Simulation summary

Crystal & Symmetry & Case & lab value & Theory & Remark & Result \\
\hline
BaSrZrSnO6 & F-43m & - & - & PBE & doubtful & orientationally averaged effective hole mass (harmonic average) 1.253 mₑ \\
benitoite (TiBaSi$_{3}$O$_{9}$) & - & +1% isotropic strain within the (10$\bar{1}$0) plane & unstrained TiBaSi3O9 (P-6c2): volume 13.31 Å³/atom (diffraction) & PET-OMat-S (machine-learned potential) & - & cell volume per atom 14.0 A^3/atom \\
TiZrO$_{4}$ & No. 13 & +2.4% isotropic strain within the (001) plane & - & PBEsol & - & cell volume per atom 13.0 A^3/atom \\
Sn$_{2}$Te$_{3}$S & No. 166 & - & - & MACE-MPA-0 (machine-learned potential) & without LO-TO splitting & highest-frequency Γ mode without LO–TO splitting 219 1/cm \\
Al$_{6}$CuAuHf$_{4}$ & No. 12 & - & - & PBEsol & - & D(E) averaged from about 0.4 eV below to about 0.4 eV above E$_{F}$ 0.648 states/eV per atom \\
Sc$_{3}$GaIn$_{4}$N$_{8}$ & No. 156 & - & - & r²SCAN & - & heat of formation -0.84 eV atom⁻¹ \\
NbYBa$_{2}$O$_{6}$ & No. 123 & - & NbYBa2O6 (Fm-3m): volume 14.99 Å³/atom (diffraction) & MACE-MPA-0+D3(BJ) (machine-learned potential) & - & cell volume per atom 15.5 A^3/atom \\
GeSi$_{3}$O$_{8}$ & No. 5 & - & - & HSE06 & - & computed electronic band gap 6.55 eV \\